Compound	Space group	System	Functional	Remark	Result	observed
hexagonal CdTe	-	-	PBEsol	doubtful	c-axis coefficient of thermal expansion (CTE) at 300 K 4.812 ppm/K	CdTe (zincblende, F-43m): linear thermal expansion coefficient = 4.9 10⁻⁶/K (average)
Mg2Ni3B	No. 166	-	PBEsol	-	volume 11.4 A^3/atom	-
β-cristobalite-type GeO2	No. 122	-	PBEsol	-	volume 16.1 A^3/atom	GeO2 (P42/mnm): volume = 9.26 Å³/atom (diffraction)
antiperovskite Ca3NTl	-	-	PET-OMAD-S (machine-learned potential)	-	volume 23.2 A^3/atom	-
TiCuAl2	No. 187	-	PET-MAD-S 1.6 (machine-learned potential)	without LO-TO splitting	maximum zone-center phonon frequency (no LO-TO splitting) 330 1/cm	-
Al3NP2	P3m1	+1.6% biaxial strain in the (11-20) plane	PBEsol+D3(BJ)	-	volume 17.0 A^3/atom	-
rock-salt CaSe	No. 225	-	PBEsol	-	second-order elastic constant C44 27.40 GPa; Voigt-Reuss-Hill Poisson ratio ν_VRH 0.227; polycrystalline longitudinal sound velocity 5.027 km s⁻¹; speed of sound (shear waves, polycrystal) 2.988 km s⁻¹; θD^el 336.1 K	-
SrCa2NBi	No. 123	-	PET-OMAD-S (machine-learned potential)	doubtful: the cell and its end members may not have kept one structure	E_mix (ref. Ca3NBi and Sr3NBi, both Pm-3m) 16.73 meV atom⁻¹	-
beta-cristobalite SiO2	I-42d	-	PBEsol	doubtful	a 5.005 angstrom	a = 5.07, c = 7.17 Å (β-cristobalite)
HfAl3	No. 221	constrained to the HfIr3 lattice	r²SCAN	-	electron-phonon coupling strength λ 0.311; electron mean free path at 300 K 14.71 nm	-
ZnGeN2	No. 166	-	PBEsol	-	second-order elastic constant C13 95.11 GPa; second-order elastic constant C33 422.4 GPa; second-order elastic constant C44 54.60 GPa; Voigt-Reuss-Hill Poisson ratio ν_VRH 0.297; polycrystalline longitudinal sound velocity 6.958 km s⁻¹; speed of sound (shear waves, polycrystal) 3.739 km s⁻¹	-
GaAlPSb	No. 25	uniaxial [010] strain of -2.4%	PBEsol	-	a 4.093 angstrom; length of lattice vector b 3.995 angstrom; c lattice constant 5.865 angstrom; density 4.319 g/cm3; average distance from each atom to its closest neighbor 2.447 angstrom; shortest Sb–X distance (X in the first shell) 2.581 angstrom	-